DFT results

We ran SevenNet-0 (machine-learned potential) on La2NiSn in Pnma (remark: doubtful: it relaxed to a cell whose proportions differ from the given one's by over 8%; without LO-TO splitting) and found that its highest zone-center phonon frequency is 153 cm-1. When AgCuHgSnTe4 in I-4 (-1.5% uniaxial deformation along [100]) is calculated with PBEsol0 (remark: doubtful: the run may have ended in a false, metastable or unconverged electronic or spin state), the calculated smallest direct gap is 0.192 eV. When UCu2Si2 in P4/nmm is calculated with DFT-HSE06, the calculated band gap is 0.00 eV. In the lab, UCu2Si2 (I4/mmm) shows a band gap of 0 eV (a metal, no gap). When CsRbWO4 in I-4 (on the lattice of CsRbOsO4) is calculated with DFT-r2SCAN, the mean electron effective mass is 0.66 m_e.